Calculated properties

Crystal  Symmetry  Case  expt.  Method  Remark  Result
WCo2Al  P4/mmm, #123  -  -  SevenNet-0 (machine-learned potential)  -  polycrystalline shear modulus in the Voigt-Reuss-Hill approximation 51.55 GPa; Hill Young's modulus EH 143.9 GPa; elastic stiffness constant C11 239.2 GPa; elastic stiffness constant C12 204.6 GPa; elastic stiffness constant C13 227.6 GPa; elastic stiffness constant C33 328.1 GPa
rocksalt RbBr  Fm-3m, #225  pressurized to 1.5 GPa  RbBr (Fm-3m) at ambient pressure: volume = 40.65 Å³/atom (diffraction)  GGA-PBEsol  -  volume per atom 37 Å^3/atom
BeZnS2  P63mc  -  -  HSE06@PBE  -  calculated Eg^dir 4.503 eV
LaPb3Te4  Pm-3m, #221  -  -  GGA-PBEsol  -  polycrystalline shear modulus in the Voigt-Reuss-Hill approximation 10.82 GPa; Hill Young's modulus EH 30.10 GPa; max. Γ phonon freq. (computed cell) 123.3 1/cm; Hill-averaged Poisson ratio 0.391
MgZnSe2  P3m1  -  -  DFT-LDA  without LO-TO splitting  highest Γ-point phonon frequency 300 1/cm
PdHg2  P4/mmm, #123  -  -  PET-OMAD-S (machine-learned potential)  without LO-TO splitting  highest Γ-point phonon frequency 177 1/cm
B2 YZn  Pm-3m, #221  -  volume = 22.56 Å³/atom (diffraction)  PET-OMAD-S (machine-learned potential)  -  volume per atom 22 Å^3/atom
pyrite-type RuSe2  -  pressurized to 3 GPa  -  GGA-PBEsol  without LO-TO splitting  highest Γ-point phonon frequency 292 1/cm
B2 RuGa  -  -  volume = 13.64 Å³/atom (diffraction)  r²SCAN  -  volume per atom 13 Å^3/atom
SrAlSiH  P3m1, #156  -  -  GW (G0W0@PBE)  -  calculated Eg^dir 1.660 eV
HfAu2Al  Fm-3m  -  -  DFT-LDA  -  DOS within ~0.2 eV of EF 0.305 states/eV per atom; mean magnitude of the group velocity on the Fermi surface 7.905 10⁵ m/s
TaNbC2  P4/nmm  2 + 2 superlattice  -  GGA-PBEsol  -  volumetric mass density 11.27 g cm⁻³; average nearest-neighbour interatomic distance 2.212 Å; a-axis lattice constant 3.142 Å; cell length c 8.896 Å; average distance between Ta and its 6 nearest neighbours 2.219 Å; average distance between Nb and its 6 nearest neighbours 2.226 Å